With HSE, we obtain for Cs1 S3 Sc1 Zn1 (#63) a calculated bandgap of 3.18 eV.
Calculations on Pb2Bi2Se5 (P-3m1) with HSE yield a calculated bandgap of 0.92 eV.
Calculations on Se4 Tl3 V1 (#217) with HSE06 with spin-orbit coupling yield a calculated bandgap of 2.23 eV.
With HSE, we obtain for Bi2 S3 (#164) a calculated bandgap of 1.39 eV. In the lab, Bi2 S3 (orthorhombic, Pnma) shows a band gap of 1.3 eV.
Calculations on Al3 Li2 Sn1 (#123) with r²SCAN yield a calculated bandgap of 0.00 eV.
With HSE, we obtain for Ca2 H6 Ir1 (#225) a calculated bandgap of 0.00 eV.
With r²SCAN, we obtain for Br1 N1 Zn2 (#122) a calculated bandgap of 2.14 eV. When Br1 N1 Zn2 (Pna21) is measured, the band gap is 3.28 eV.
Calculations on Cd5 I2 Te4 (#8) with HSE yield a calculated bandgap of 1.95 eV.
Calculations on tetragonal BaTiO3 (P4mm) with HSE yield a calculated bandgap of 3.31 eV. Measurements on BaTiO3 (P4mm) find a band gap of 3.3 eV (perovskite, approximate).
Calculations on Zr2P3S (P4mm) with GGA-PBEsol yield a calculated bandgap of 0.00 eV.
With HSE, we obtain for Ag1 Cu1 Ga2 Se4 (#82) a calculated bandgap of 1.32 eV.
Calculations on I2 Li1 O4 Sb3 (#1) with G0W0 with spin-orbit coupling yield a calculated bandgap of 3.15 eV.
Calculations on Ag1 Cl2 Cs3 (#123) with HSE yield a calculated bandgap of 1.16 eV.
Calculations on Pd1 S6 V2 (#12) with r2SCAN+rVV10 yield a calculated bandgap of 0.00 eV.
With HSE, we obtain for LiHf2N3 (Cmcm) a calculated bandgap of 1.56 eV.
Calculations on Ba2 Bi1 Nb1 O6 (#148) with HSE yield a calculated bandgap of 3.15 eV. In experiments on Ba2 Bi1 Nb1 O6 (double perovskite, R-3), the band gap is 2.8 eV (film, 300 K, UV-vis-NIR absorption).